How well do first-principles methods describe Hg(CF3SO3)2·2H2O (P-1)?

Volume
- calculated, r2SCAN+rVV10: 11.7 Å³/atom
- measured: 13.02 Å³/atom (295 K, diffraction)